Calculated properties

Crystal; Space group; Functional; Formation energy per atom [eV/atom]; experiment
orthorhombic AuKH3; Cmmm; r2SCAN+rVV10; -0.18; -
orthorhombic TiAlLiO4; Pnma; r2SCANh; -3.15; -
CsKI2; P4/nmm; r2SCAN+rVV10; -1.70; -
monoclinic La4B6O15; C2/c; r2SCAN meta-GGA; -3.18; -
Bi2Ti2O7; Cc; r2SCANh; -2.42; -
CaBi2O6; P-31m; r2SCAN+rVV10; -1.54; -
trigonal NbSr2Li3P4; P-3m1; r2SCAN meta-GGA; -1.04; -
SrHfO3; Pnma; HSE06 hybrid DFT; -3.46; formation enthalpy -1784 kJ/mol, or -3.697 eV/atom (298 K, Kubaschewski's thermochemical tables)
Ba6IrAu; Fdd2; r2SCAN meta-GGA; -0.36; -
monoclinic TaLaO4; P21/c; HSE06 hybrid DFT; -3.36; -
Zn6(BF4)2As3F; P31m; r2SCAN+rVV10; -1.82; -
rhombohedral Co5Ta2Ti3Li3Ge5; R3m; r2SCAN meta-GGA; -0.49; -
orthorhombic MgLiSi3As5; Pna21; r2SCAN meta-GGA; -0.33; -
BaSr4MoN4; P4/nbm; r2SCAN meta-GGA; -0.83; -
triclinic Ti4Sc9N14; P-1; r2SCAN meta-GGA; -2.02; -
triclinic CuPbTlSiO4; P-1; r2SCAN+U; -1.77; -
monoclinic TaLi3O4; P2/c; r2SCAN meta-GGA; -2.71; -
cubic SnBa4P4; P-43n; r2SCAN+rVV10; -1.14; -
orthorhombic RuONCl3; Cmcm; optB86b-vdW; -0.70; -
Mg3B4O; P-3m1; r2SCAN meta-GGA; -0.88; -
Ru4Os5Ga3Al3Si9; P-1; r2SCAN meta-GGA; -0.54; -
trigonal AlCdMgBiTe2; P3m1; r2SCAN+rVV10; -0.50; -
NOF; Pnma; r2SCAN+rVV10; -0.50; -
hexagonal Co4FePa; P-6m2; OFR2; -0.13; -